{"formula": "AgSn2Se3", "sg": "No. 71", "xc": "r2SCAN+rVV10, for the best-conducting or the mean polarisation", "remark": "above a zero of ε1 at 1.21 eV that is too damped to count", "lowest plasmon energy (best-conducting or mean polarization) [eV]": 15.91}
{"formula": "Y6OsO12", "sg": "No. 148", "xc": "DFT (r2SCAN)", "average volume per atom [Å^3/atom]": 13.5}
{"formula": "(100) spinel MgCo2O4 surface", "case": "NM calculation", "xc": "DFT (r2SCAN)", "specific surface energy [J/m2]": 1.59}
{"formula": "Na2Mg5Si4O14", "sg": "No. 2", "xc": "r2SCAN+U", "density [g cm⁻³]": 2.92, "decomposition energy (negative if stable) [meV/atom]": 48}
{"formula": "FeOCl", "sg": "Pmmn", "measured": "density 3.606 g/cm³ (single crystal, X-ray density)", "xc": "r2SCAN+U+rVV10", "density [g cm⁻³]": 3.62, "decomposition energy (negative if stable) [meV/atom]": 1}
{"formula": "antifluorite Li2Te", "sg": "No. 225", "xc": "DFT (r2SCAN)", "magnetization M [μB/atom]": 0.00}
{"formula": "orthorhombic LaGaO3", "sg": "Pnma", "case": "wavelength: 589", "xc": "HSE06 with independent particles, at 589 nm", "HSE06 refractive index at 589 nm (for photon energies below the direct gap)": 2.05, "birefringence Δn at 589 nm from the HSE06 band structure (for a photon energy below the direct gap)": 0.025}
{"formula": "antiperovskite Ti3AlN", "xc": "DFT (r2SCAN)", "G-modulus [GPa]": 28, "Young's modulus E [GPa]": 81}
{"formula": "TaCo5", "sg": "Cmmm", "xc": "r2SCAN+rVV10", "bulk modulus K [GPa]": 236}
{"formula": "perovskite YGaO3", "sg": "Pnma", "xc": "DFT (r2SCAN)", "G-modulus [GPa]": 94, "Young's modulus E [GPa]": 245}
{"formula": "(111) Pd6Si surface", "sg": "No. 63", "xc": "DFT (r2SCAN)", "specific surface energy [J/m2]": 1.48}
{"formula": "orthorhombic BaI2", "sg": "No. 62", "measured": "density 5.15 g/cm³ (C23)", "xc": "optB86b-vdW", "density [g cm⁻³]": 5.25, "decomposition energy (negative if stable) [meV/atom]": -277}
{"formula": "Li2BaGeSe4", "sg": "No. 121", "measured": "band gap 2.4 eV (powder), density 4.431 g/cm³ (tetragonal, calculated from X-ray cell)", "xc": "hybrid DFT (HSE06)", "computed minimum vertical gap between the valence and conduction bands [eV]": 2.30, "computed Eg (with SOC) [eV]": 2.28, "density [g cm⁻³]": 4.34, "decomposition energy (negative if stable) [meV/atom]": -22}
{"formula": "(041) CsSmMnSe3 surface", "sg": "No. 63", "xc": "r2SCAN+rVV10", "specific surface energy [J/m2]": 0.50}
{"formula": "Sr4Te3", "sg": "No. 221", "xc": "DFT (r2SCAN)", "average volume per atom [Å^3/atom]": 42.2}
{"formula": "Cs2K2Cd3O5", "sg": "No. 2", "case": "temperature: 300, mass of: Cs, mass: 39.1", "xc": "Boltzmann equation in r2SCAN, with Cs's mass set to 39.1", "relative coherence contribution to the lattice thermal conductivity at 300 K (BTE, r2SCAN, one element's mass changed) [%]": 31.30, "four-phonon scattering fraction for heat-carrying modes at 300 K from the Boltzmann transport equation with r2SCAN and an altered atomic mass for one element [%]": 11.4, "phonon MFP at 50% κL accumulation at 300 K from the r2SCAN BTE with the atomic mass of one element modified [nm]": 14.8, "a-axis lattice thermal conductivity κ_lat at 300 K with mass substitution on one element (r2SCAN, phonon BTE) [W/m-K]": 1.09, "r2SCAN lattice thermal conductivity κ_lat in the b direction at 300 K from the Boltzmann transport equation with one element's mass altered [W/m-K]": 1.02, "lattice thermal conductivity along the c axis at 300 K (BTE, r2SCAN, one element's mass modified) [W/m-K]": 1.27}